First-principles data

rhombohedral PbMg3S4 (R3m), at 1.5 GPa by GGA-PBEsol → volume 24.3 Å³ per atom
MgZnHf2O6 (R3) by PW91 → electron effective mass 0.43 electron masses
rhombohedral ordered AlTe0.5Se0.5 (R3m) by PBE+D3 → formation energy -0.53 eV per atom
orthorhombic barium cuprate (BaCuO2) (Cmmm) by MACE-MPA-0 (machine-learned potential) → energy relative to the Cmcm structure 96.85 meV/atom
tetragonal gallium bismuthide (GaBi) (P4/nmm), on the lattice of InBi by rSCAN → density of states within about 0.4 eV of the Fermi level 0.399 states/eV per atom
cubic zinc oxide (ZnO) (F-43m) by PET-OMat-S (machine-learned potential) → volume 12.4 Å³ per atom; vs experiment: ZnO (P63mc): volume 11.90 Å³/atom (298 K, diffraction)
orthorhombic Fe3Co4Pt (Cmmm), -1.2% uniaxial strain along [001] by GGA-PBEsol → magnetic moment 1.88 μB per atom
monoclinic ordered Al0.625In0.125Ga0.25Sb0.25As0.75 (Pm), -1% uniaxial strain along [010] by HSEsol → computed band gap 1.34 eV
hexagonal diamond silicon (P6_3/mmc) by DFT-LDA → bulk modulus 97 GPa; vs experiment: Si (cubic diamond, Fd-3m): bulk modulus 98 GPa (298 K)
trigonal ordered W0.5Mo0.5S1.5Se0.5 (P3m1), -4.5% uniaxial strain along [0001] by PBE+D3(BJ) (remark: without LO-TO splitting) → highest zone-center phonon 465 cm⁻¹
trigonal GeSc4Te7 (P-3m1) by rev-vdW-DF2 → hole mass (harmonic mean over directions) 0.355 m_e, shear modulus (Hill average) 19.75 GPa, Young's modulus (Hill average) 49.30 GPa, elastic constant C11 79.05 GPa, elastic constant C12 19.79 GPa
orthorhombic Hf2TiNb4N7 (Imm2) by PET-MAD-S 1.6 (machine-learned potential) (remark: without LO-TO splitting) → highest zone-center phonon 582 cm⁻¹